Calculated properties

formula, symmetry, theory, remark, energy of formation [eV/atom], experiment
Ca3WO6, P21/c, revTPSS, -, -2.83, "formation enthalpy -2930 kJ/mol (298 K, thermochemical tables)"
pyrochlore yttrium dititanate, -, LAK, -, -3.66, formation enthalpy -3874 kJ/mol (298 K)
Nd₁₀OSe₁₄, "I4₁/acd, tetragonal", optB88-vdW, -, -2.09, -
Sm₂Mn₃Sb₄S₁₂, "C2/m, monoclinic", r2SCAN+D3, D3 may have made this false, -1.07, -
half-Heusler titanium nickel tin, "F4̄3m, cubic", "r2SCAN+rVV10, corrected for spin-orbit coupling", -, -0.60, -
karelianite (vanadium sesquioxide), -, DFT (LDA), -, -2.63, formation enthalpy -1219 kJ/mol (298 K)
orthorhombic GeS, Pnma, r2SCANh, -, -0.25, formation enthalpy -69 kJ/mol (orthorhombic)
ZrGeTe₄, "Cmc2₁, orthorhombic", revPBE, it relaxed far from the starting structure, -0.54, -